When unstrained Y2C (R-3m) is measured, a = 3.625, c = 17.964 Å (diffraction). When Y2C (R-3m, #166) (-3% [0001] uniaxial strain) is calculated with DFT (PBEsol), the length of lattice vector a is 3.576 angstrom, the cell length c is 17.72 angstrom, the mass per unit volume is 4.819 g/cm^3, the mean nearest-neighbour (NN) spacing is 2.452 angstrom, the shortest center-to-vertex distance in the C coordination polyhedron is 2.452 angstrom and the d_max from C to its first coordination shell is 2.452 angstrom.
When Ba2MgWO6 (Fm-3m) is measured, a = 8.099 Å (powder X-ray diffraction). We ran r2SCAN meta-GGA on cubic double perovskite Ba2MgWO6 and found that its length of lattice vector a is 8.114 angstrom, its mass per unit volume is 7.196 g/cm^3 and its mean nearest-neighbour (NN) spacing is 2.142 angstrom.